DFT results

LDA predicts that a neutral tin-on-selenium antisite (Sn_Se) (site 5 of 5) in Zr2Sn2S3Se5 (P3m1) (36 atoms per supercell) (remark: doubtful) has a net spin moment of the cell of 0.000 μB. GGA-PBEsol gives Hf2PdGe2 (P4/mbm) a lowest optical phonon at the zone centre (negative if imaginary) of 70.58 cm⁻¹. r²SCAN gives the (110) surface of V4WIr5 (P4/mmm) (3.9 Å film) (remark: doubtful) a density of states within about 0.2 eV of the Fermi level of 1.143 states/eV per atom. r²SCAN predicts that a (001) slab of PdAuCu3 (C2/c) (8.7 Å thick) has a surface energy of 1.35 J/m2. HSE predicts that a (010) slab of Sn2GeSi (P2_1/m) (8.6-Å-thick slab passivated with hydrogen) has an ionization energy of 4.89 eV. optPBE-vdW predicts that a bismuth substitutional on zinc (Bi_Zn) (site 1 of 5) in MgZn5SeTe5 (P1) (site fraction 1/10) (remark: doubtful: it includes the strain energy of another functional's geometry) has a substitution energy of 2.03 eV. r2SCAN+D3(BJ) gives an aluminum substitutional on vanadium (Al_V) in 1T-VS2 (site fraction 1/9) a lattice constant a of 3.258 Å, a lattice constant c of 5.710 Å, a mean distance from the doped site to its 6 nearest neighbours of 2.355 Å and a change in volume per atom of 0.881 %. r2SCAN+D3(BJ)-ATM gives a lanthanum substitutional on hafnium (La_Hf) in HfS3 (P2_1/m) (site fraction 1/8) a net spin moment of the cell of 1 μB and a largest spin moment on one atom of 0.079 μB. GGA-PBEsol predicts that a (110) slab of fluorite NpO2 (5.6 Å thick) has a mean distance to the nearest neighbour of 2.241 Å, a distance between the film's outermost nuclei of 3.662 Å and a shortest distance between two atoms of 2.194 Å. rVV10 gives a tantalum substitutional on hafnium (Ta_Hf) in HfTe3 (P2_1/m) (site fraction 1/8) a density of states within about 0.4 eV of the Fermi level of 0.308 states/eV per atom. r²SCAN predicts that Te substituting for Zn in LiNbO3-type ZnSnO3 (R3c) (1 in 8) (remark: doubtful) has a substitution energy of 6.19 eV. r2SCAN+rVV10 gives a germanium substitutional on tin (Ge_Sn) in SnZnCrSe4 (Imma) (site fraction 1/4) a density of states within about 0.4 eV of the Fermi level of 0.302 states/eV per atom, a spin polarisation near the Fermi level of 33.73 %, a net spin moment of the cell of 11.5 μB and a largest spin moment on one atom of 3.111 μB. SevenNet-0 (machine-learned potential) gives a neutral Rh vacancy in SrRhGa3 (I4mm) (25-atom cell, from the pure elements) a defect formation energy of 1.50 eV. r2SCAN+rVV10 predicts that a (010) slab of CsNa2H2F (Immm) (11.5 Å thick) has a theoretical band gap of 3.61 eV. GGA-PBEsol predicts that the (110) surface of V3Cr5 (P4/mmm) (10.1 Å film) has a density of states within about 0.2 eV of the Fermi level of 0.894 states/eV per atom. N12 predicts that Ta3WC2N2 (Pmm2) has a density of states within about 0.4 eV of the Fermi level of 0.401 states/eV per atom. r²SCAN gives a neutral missing gold atom (v_Au) in Pd2AuSe3 (P-3m1) (pure-element reservoirs, 36-atom supercell) a defect formation energy of 0.37 eV. HSE12s gives RhZn2Ga (P6_3/mmc) a density of states within about 0.2 eV of the Fermi level of 0.379 states/eV per atom. LAK predicts that a hafnium substitutional on tungsten (Hf_W) in WAl5 (P6_322) (site fraction 1/6) (remark: doubtful: it includes the strain energy of another functional's geometry) has a substitution energy of 0.24 eV. HSE gives ZnTe (P4_2/mnm) a volume of 30.6 Å³/atom. When ZnTe (F-43m) is measured, the volume is 28.22 Å³/atom (diffraction). GGA-PBEsol predicts that a neutral missing barium atom (v_Ba) in LiBaSb (P6_3/mmc) (24 atoms per supercell) has a net spin moment of the cell of 0.091 μB and a largest spin moment on one atom of 0.012 μB. rev-vdW-DF2 predicts that MoOICl3 (P1) has a mean distance from I to its nearest neighbour of 2.693 Å. r²SCAN gives a (010) thin film of Sc6SiSe5 (~12 Å slab cut parallel to {110} of the cubic parent structure, with Fe occupying the outermost Sc sites) a theoretical band gap of 0.00 eV. r²SCAN predicts that C substituting for S (3-fold site) in chalcostibite CuSbS2 (Pnma) (6.25% C) (remark: doubtful: the cells may differ in a second way, such as a distortion that only some of them made, so their differences needn't come from the stated change) has a mean distance from the doped site to its 3 nearest neighbours of 2.026 Å and a change in volume per atom of -1.784 %. GGA-PBEsol gives Ru2IrRhCo3 (Pm) a density of states within about 0.4 eV of the Fermi level of 1.232 states/eV per atom, a spin polarisation near the Fermi level of -20.38 %, a largest spin moment on one atom of 1.794 μB and an energy of mixing from Ru2Rh2Co3 and Ru2Ir2Co3 in the R3m structure of -2.302 meV/atom. r²SCAN predicts that a neutral copper-on-aluminum antisite (Cu_Al) (next to 12 Al) in CuAl7 (P1) (32 atoms per supercell) has a mean outward shift of the defect site's first shell of neighbours of -0.034 Å and a largest shift of a host atom of 0.063 Å. MACE-MPA-0 (machine-learned potential) gives Ba3TiAl2O9 (P-3m1) an elastic constant C44 of 72.11 GPa, a highest zone-centre vibration of the computed cell of 602.9 cm⁻¹, a Poisson's ratio (Hill average) of 0.279, a longitudinal speed of sound in a polycrystal of 6.620 km/s, a transverse speed of sound in a polycrystal of 3.667 km/s and an elastic Debye temperature of 523.2 K. r2SCAN+D3(BJ)-ATM predicts that a phosphorus substitutional on nitrogen (P_N) (site 2 of 4) in In2GaAl3N6 (R3) (site fraction 1/24) has a theoretical widest gap near the Fermi level of 1.635 eV and a theoretical gap between filled and empty levels of 1.635 eV. rVV10 predicts that a platinum substitutional on titanium (Pt_Ti) in ZrTiSe4 (P2/m) (site fraction 1/4) has a substitution energy of 2.68 eV. LDA predicts that a (010) slab of HfPtSi2 (Pmn2_1) (17.1 Å thick) (remark: doubtful) has a density of states within about 0.2 eV of the Fermi level of 0.412 states/eV per atom. HISS gives a neutral missing germanium atom (v_Ge) in Pd4Ga3Ge (R3) (32 atoms per supercell) a density of states within about 0.4 eV of the Fermi level of 0.235 states/eV per atom. mTASK gives LuAlH5F (I4mm) (remark: doubtful) a hole mass (harmonic mean over directions) of 0.852 m_e.